Calculated properties

wurtzite InAs (space group P63mc), +2% uniaxial strain along [11-20], other dimensions held / HISS / calculated band gap 0.71 eV; vs experimental value: InAs (wurtzite, P63mc): band gap 0.48 eV (nanostructure, 10 K, polarized photocurrent spectroscopy)
orthorhombic Ni2RbCs3O4 (space group Amm2, orthorhombic) / PET-OMat-S (machine-learned potential) / bulk modulus 24 GPa
trigonal Ga2Ca2S5 (space group P-3m1, trigonal) / rVV10 / bulk modulus 42 GPa
tetragonal Ag2TeI4 (space group I4/m, tetragonal), +1.6% biaxial strain in the (100) plane / HSE06 / volume 41.0 Å³/atom
L10 PtV, +2% biaxial strain in the (001) plane / r²SCAN / lattice constant a 2.738 Å / lattice constant c 3.831 Å / density 14.22 g/cm³ / mean distance to the nearest neighbour 2.724 Å / shortest distance from Pt to its first shell of neighbours 2.724 Å / longest distance from Pt to its first shell of neighbours 2.738 Å; vs experimental value: unstrained PtV (P4/mmm): a = 2.694, c = 3.88 Å (diffraction)
trigonal Mo3W2Nb4 (space group P-3m1, trigonal) / r²SCAN / volume 16.6 Å³/atom
monoclinic ZnBe2MgSeS3 (space group Cm, monoclinic) / PET-OMat-S (machine-learned potential) / volume 18.6 Å³/atom
cubic GaLi3 (space group Fm-3m, cubic), -1.2% biaxial strain in the (110) plane / PET-OMat-S (machine-learned potential) / volume 15.7 Å³/atom
NbVF6 (space group I4/mmm), +4.5% biaxial strain in the (001) plane / r²SCAN / volume 17.7 Å³/atom
cubic Ga4CdZnO8 (space group F-43m, cubic) / PET-OMat-S (machine-learned potential) / mean lattice thermal conductivity at 300 K 7.942 W/(m K) / mean lattice thermal conductivity at 300 K with a single isotope of each element 8.021 W/(m K)
cubic MgBa3Se4 (space group Pm-3m, cubic) / PBEsol / hole mass (harmonic mean over directions) 0.273 m_e / shear modulus (Hill average) 23.28 GPa / Young's modulus (Hill average) 59.07 GPa / highest zone-centre vibration of the computed cell 146.7 cm⁻¹ / Poisson's ratio (Hill average) 0.269 / longitudinal speed of sound in a polycrystal 3.909 km/s
orthorhombic In3Zn3Pt2PdZr3 (space group Imm2, orthorhombic), at 20 GPa / PBEsol / density of states within about 0.4 eV of the Fermi level 0.341 states/eV per atom
orthorhombic PbHf2 (space group Cmcm, orthorhombic) / HSE06 / volume 22.5 Å³/atom
PtPd5As (space group P4/mmm) / MS-B86bl / density of states within about 0.2 eV of the Fermi level 0.674 states/eV per atom
tetragonal AlZn2AgO4 (space group I-42m, tetragonal) / r²SCAN / mean electron effective mass 0.27 m_e
epsilon-tetramanganese nitride, at 12 GPa / MACE-MPA-0 (machine-learned potential) (remark: without LO-TO splitting) / highest zone-center phonon frequency 707 cm-1
monoclinic GaAlIn2NAs3 (space group Cm, monoclinic) / HSE06 (remark: without LO-TO splitting) / highest zone-center phonon frequency 605 cm-1
MgMnSn (space group P4/nmm) / PBEsol / longitudinal speed of sound in a polycrystal 4.136 km/s / transverse speed of sound in a polycrystal 2.184 km/s / elastic Debye temperature 270.2 K
monoclinic BiYNa2Te4 (space group P2/m, monoclinic), +2% biaxial strain in the (100) plane / GW (G₀W₀@r²SCAN) / calculated band gap 1.98 eV
monoclinic Hg3STeSe (space group P21, monoclinic) / optPBE-vdW / formation energy -0.10 eV/atom
tetragonal NiCoRu2Y8 (space group P422, tetragonal) / BLYP / volume 25.0 Å³/atom
MoWRh6 (space group P-6m2) / PBEsol / formation energy -0.29 eV/atom
tetragonal CuPd2Mg3 (space group P4/mmm, tetragonal) / PET-OMAD-S (machine-learned potential) / volume 15.4 Å³/atom
triclinic K2SeSO5 (space group P1, triclinic) / PBEsol / shear modulus (Hill average) 7.65 GPa / Young's modulus (Hill average) 19.97 GPa / Poisson's ratio (Hill average) 0.305 / longitudinal speed of sound in a polycrystal 3.195 km/s / transverse speed of sound in a polycrystal 1.692 km/s
monoclinic Al2Ag2S3Te (space group C2, monoclinic) / PBEsol / mean electronic relative permittivity 6.972 / long-wavelength refractive index (mean over directions) 2.640
rhombohedral Y2GeSe (space group R-3m, rhombohedral) / PET-OMAD-S (machine-learned potential) / volume 24.1 Å³/atom
monoclinic ZnAgKS2 (space group P2/c, monoclinic) / r²SCAN / static dielectric constant 11.6
HfSi7 (space group Fm-3m) / PET-OMat-S (machine-learned potential) / formation energy 0.25 eV/atom
orthorhombic AuK3Rb2O2Te (space group Pmm2, orthorhombic) / SCAN+rVV10 / formation energy -1.23 eV/atom
orthorhombic BiScAs2O8 (space group Pnc2, orthorhombic) / LDA (remark: doubtful) / mean electron effective mass 1.73 m_e
monoclinic MoYN3 (space group P21/m, monoclinic) / HSE06 / formation energy -0.95 eV/atom
BiSF (space group Pnma) / HSE06+D3(BJ) / volume 18.0 Å³/atom